Y3MoO6 in R-3, +3% biaxial strain in the (10-10) plane by DFT-LDA (remark: doubtful: a missing or small moment may come from starting with too little spin, or none) => computed energy gap 0.0 eV
Ba4Pt2AuZn in P-6m2, +2.4% biaxial strain in the (11-20) plane by r2SCAN meta-GGA => computed energy gap 0.0 eV
Cs2PoI6 in Fm-3m, +1.5% biaxial strain in the (110) plane by HSE06 hybrid DFT => computed energy gap 2.3 eV
MgV2O4 in Cmcm, no. 63, spins alternating (010) planes by DFT (PBEsol) => computed energy gap 0.0 eV
Gd2C (digadolinium carbide) in R-3m, no. 166, -2% uniaxial strain along [0001] by HSE06 hybrid DFT => computed energy gap 0.0 eV
Ti3V2N4 in C2/m, at 4 GPa by r²SCAN+SOC => computed energy gap 0.0 eV
Sc2H2FBr3 in P3m1, no. 156, +6.75% shear strain between [11-20] and [0001] by HSE06+D3 => computed energy gap 4.0 eV
C10H4Bi2S2 in P21/c, no. 14, +2% biaxial strain in the (001) plane by rVV10 => computed energy gap 0.0 eV
CaGa2Bi2 in P63/mmc, no. 194 by HSE06 hybrid DFT => computed energy gap 0.0 eV
B1 indium(III) arsenide by r²SCAN+D3(BJ) => computed energy gap 0.0 eV; vs experiment: InAs (zinc blende, F-43m): band gap 0.42 eV
rock-salt potassium chloride in Fm-3m, no. 225 by vdW-DF2 => computed energy gap 4.9 eV; vs experiment: band gap 8.6 eV (rocksalt, 80 K, direct, Γ15(3/2)-Γ1 interband threshold, optical absorption)
CdO (cadmium(II) oxide) in Fm-3m, no. 225 by HSE06 hybrid DFT => computed energy gap 0.9 eV; vs experiment: optical gap 2.3 eV (undoped)